Computed values

Q: What does GGA-PBE give for the (110) surface plane of rock salt magnesium monoxide (14.9 Å thick film)?
A: The ionisation energy is 4.3 eV.
As measured, MgO (Fm-3m) has an ionisation energy of 9.1 eV (UPS).

Task: estimate the r²SCAN result for ZrMn4Al8 in I4/mmm.
Answer: enthalpy of formation -0.3 eV atom⁻¹

Q: What does GGA-PBEsol give for the (11-20) surface plane of WC-type niobium(III) nitride (4.4 Å thick film)?
A: The average DOS within approximately ±0.2 eV of the Fermi level is 0.893 states/eV per atom.

Task: estimate the GGA-PBEsol result for a free-standing 2D crystal of ordered As2Se0.5S2.5.
Answer: ionisation energy 5.6 eV

Q: What does DFT-LDA give for a neutral vacancy on the As sublattice in chalcopyrite zinc germanium diarsenide (32-atom simulation cell, with respect to the elemental phases) (remark: doubtful: it includes the strain energy of another functional's geometry)?
A: The formation energy E_f is 2.2 eV.

Task: estimate the GGA-PBE result for Sr2HfTiO6 in Fm-3m (remark: doubtful: the cell and its end members may not have kept one structure).
Answer: excess enthalpy over a mechanical mixture of Pm-3m SrTiO3 and Pm-3m SrHfO3 4.309 meV per atom

Q: What does r²SCAN give for the (110) surface of rock-salt SrTe in Fm-3m (11.9 Å film)?
A: The mean NN distance is 3.285 Å, the slab thickness between the outermost nuclei is 9.584 Å and the shortest interatomic contact is 3.221 Å.

Q: What does GGA-PBEsol give for substitutional La on the Ba site in BaPtSi3 in I4mm (substituted fraction x = 1/5)?
A: The average DOS within approximately ±0.4 eV of the Fermi level is 0.315 states/eV per atom.

Task: estimate the vdW-DF result for the (100) surface plane of ordered Hf0.5Zr0.5Si in P2_1/m (5.3 Å thick film).
Answer: workfunction 3.6 eV

Task: estimate the GGA-PBE result for FeCo2 in P-3m1.
Answer: average DOS within approximately ±0.2 eV of the Fermi level 0.982 states/eV per atom, mean Fermi velocity ⟨v_F⟩ 3.105 10⁵ m/s, spin polarization ratio near the Fermi energy -63.84 % and largest single-site spin moment (m_max) 2.500 μB

Task: estimate the GGA-PBE result for SnPtTe4 in C2/m (remark: doubtful: it includes the strain energy of another functional's geometry).
Answer: enthalpy of formation -0.2 eV atom⁻¹

Q: What does DFT-LDA give for the (110) surface plane of fcc nickel (9.9 Å thick film)?
A: The net spin moment is 0.6 μ_B/atom.

Task: estimate the r²SCAN+rVV10 result for the (11-20) surface plane of InBP2 in R3m (7.3 Å thick film).
Answer: E_vac − E_CBM 4.4 eV

Q: What does optB86b-vdW give for the (11-20) surface plane of hexagonal lanthanum oxysulphide (4.1 Å thick film)?
A: The ionisation energy is 4.8 eV.

Q: What does DFT-LDA give for MgIn in P4/mmm?
A: The mean atomic volume is 22 Å³ per atom.
Experiment gives MgIn (P4/mmm) a volume of 23.03 Å³/atom (diffraction).

Task: estimate the GGA-PBEsol result for the (11-20) surface plane of FeCoNi in P3m1 (6.2 Å thick film).
Answer: calculated bandgap 0.0 eV